Computed values

According to MEAM (force field), L12 FePd<sub>3</sub> (remark: without LO-TO splitting) has a maximum zone-center phonon frequency (no LO-TO splitting) of 195 cm⁻¹.
At the DFT (PBEsol) level, HfScAu<sub>8</sub>Zn<sub>2</sub> (space group P-1) (4.5 GPa) (remark: without LO-TO splitting) shows a maximum zone-center phonon frequency (no LO-TO splitting) of 249 cm⁻¹.
At the DFT (r2SCAN) level, Al<sub>2</sub>B<sub>4</sub>As<sub>3</sub>Sb<sub>3</sub> (space group P3m1) (using the Ga<sub>2</sub>B<sub>4</sub>As<sub>3</sub>Sb<sub>3</sub> cell parameters) (remark: without LO-TO splitting) shows a maximum zone-center phonon frequency (no LO-TO splitting) of 656 cm⁻¹.
According to DFT (PBEsol), Mo<sub>6</sub>Mn<sub>4</sub>CoPd (space group I4/mmm) (using the V<sub>6</sub>Mn<sub>4</sub>CoPd cell parameters) (remark: without LO-TO splitting) has a maximum zone-center phonon frequency (no LO-TO splitting) of 371 cm⁻¹.
At the DFT (r2SCAN) level, K<sub>2</sub>CaCd<sub>2</sub>Te<sub>4</sub> (space group C2/m) (remark: without LO-TO splitting) shows a maximum zone-center phonon frequency (no LO-TO splitting) of 197 cm⁻¹.
According to PET-OMAD-S (machine-learned potential), Cd<sub>3</sub>MgSeTe<sub>3</sub> (space group Pmm2) (remark: without LO-TO splitting) has a maximum zone-center phonon frequency (no LO-TO splitting) of 252 cm⁻¹.
According to DFT (PBEsol), Sc<sub>2</sub>ZrIn (space group Pmmm) (remark: without LO-TO splitting) has a maximum zone-center phonon frequency (no LO-TO splitting) of 221 cm⁻¹.
According to MACE-MPA-0 (machine-learned potential), C15 NbCo<sub>2</sub> (space group Fd-3m) (remark: without LO-TO splitting) has a maximum zone-center phonon frequency (no LO-TO splitting) of 314 cm⁻¹.
According to DFT (PBEsol), Na<sub>2</sub>H<sub>2</sub>ClF<sub>3</sub> (space group Pm) (+3% isotropic strain within the (001) plane) (remark: without LO-TO splitting) has a maximum zone-center phonon frequency (no LO-TO splitting) of 2088 cm⁻¹.
According to PET-OMat-S (machine-learned potential), RbCdCl<sub>3</sub> (rubidium cadmium chloride) (space group P6<sub>3</sub>/mmc) ((10-10)-plane biaxial strain: +1.5%, cell clamped out of plane) (remark: without LO-TO splitting) has a maximum zone-center phonon frequency (no LO-TO splitting) of 237 cm⁻¹.
At the DFT (r2SCAN) level, Sr<sub>2</sub>HfPtO<sub>6</sub> (space group C2/m) ((001)-plane biaxial strain: +3%, cell clamped out of plane) (remark: without LO-TO splitting) shows a maximum zone-center phonon frequency (no LO-TO splitting) of 749 cm⁻¹.
According to PET-MAD-S 1.6 (machine-learned potential), CuSnPTe (space group R3m) (using the CuSnAsTe cell parameters) (remark: without LO-TO splitting) has a maximum zone-center phonon frequency (no LO-TO splitting) of 316 cm⁻¹.
According to DFT (r2SCAN), zinc-blende aluminum arsenide (-1.5% isotropic strain within the (001) plane) (remark: without LO-TO splitting) has a maximum zone-center phonon frequency (no LO-TO splitting) of 368 cm⁻¹. Experimentally, unstrained AlAs (zinc blende, F-43m) has a highest zone-centre phonon of 363 cm⁻¹ (Raman).
According to PET-OMat-S (machine-learned potential), Sb2Al3P5 (space group I-4m2) (at 3 GPa) (remark: without LO-TO splitting) has a maximum zone-center phonon frequency (no LO-TO splitting) of 461 cm⁻¹.
At the HISS level, VMoN (space group P4/nmm) (using the NbMoN cell parameters) (remark: without LO-TO splitting) shows a maximum zone-center phonon frequency (no LO-TO splitting) of 615 cm⁻¹.
According to DFT (r2SCAN), Ca<sub>2</sub>ZrO<sub>4</sub> (space group Pbam) (remark: without LO-TO splitting) has a maximum zone-center phonon frequency (no LO-TO splitting) of 652 cm⁻¹.